DFT results

crystal	symmetry	system	observed	functional	remark	formation enthalpy [eV/atom]
Fe3Hf4V3W2	R-3m, #166	-	-	r2SCAN meta-GGA	-	-0.1
Sn2Te8TiZr	Cm, #8	-	-	r²SCAN+rVV10	-	-0.6
S7Se	P1, #1	-	-	MACE-MPA-0+D3(BJ) (machine-learned potential)	-	-0.1
TaWSi	P-62m	-	-	AM05	doubtful: it includes the strain energy of another functional's geometry	-0.5
AgAu3Sc2	P4mm, #99	-	-	r2SCAN meta-GGA	-	-0.8
scheelite-type MoO4Pb	-	-	formation enthalpy = -1053 kJ/mol (298 K, Kubaschewski's thermochemical tables)	r2SCAN meta-GGA	-	-2.0
A15 PtTi3	-	-	-	r²SCAN-L	-	-0.6
AgCuScY	P4mm, #99	-	-	HSE06 hybrid DFT	doubtful: it includes the strain energy of another functional's geometry	-0.3
PtS2Cl2	C2/m	sheet, 1 layer	-	r²SCAN+D3(BJ)	-	-0.5
Ti8V4Pd3Au	Cm	-	-	DFT (PBEsol)	-	-0.3
Ge3SeSn2Te4	R3m, #160	-	-	DFT (PBEsol)	-	-0.2
Y4Co4InGa	C2	-	-	r2SCAN meta-GGA	-	-0.3
AuFeSb4	P21/c, #14	-	-	DFT (PBEsol)	-	-0.1
CCr3N	Cmcm, #63	-	-	SevenNet-0 (machine-learned potential)	-	-0.4
Ba5AgZn4	P4/mmm	-	-	HSE06 hybrid DFT	doubtful: it includes the strain energy of another functional's geometry	-0.2
Ir2Si	Pnma, #62	-	-	OFR2	doubtful: it includes the strain energy of another functional's geometry	-0.4
GeMn2SiSr	Cmcm, #63	-	-	r2SCAN meta-GGA	-	-0.4
In2La3Zn	P4/mmm, #123	-	-	PET-OMat-S (machine-learned potential)	-	-0.5
La3Y3PSb5	P1	-	-	r2SCAN meta-GGA	-	-1.5
Mg8PdAu2	Immm	-	-	r2SCAN meta-GGA	-	-0.4
Ga3Ir2Pd	P4/mmm, #123	-	-	HSE06 hybrid DFT	doubtful: it includes the strain energy of another functional's geometry	-0.6
CsSnBi	P63mc	-	-	vdW-DF3-opt1	doubtful: it includes the strain energy of another functional's geometry	-0.3
La3Li3Sb4	I-43d	-	-	r2SCAN meta-GGA	-	-1.1
SrHfIr2Al	I-4m2	-	-	HSE06 hybrid DFT	doubtful: it includes the strain energy of another functional's geometry	-0.8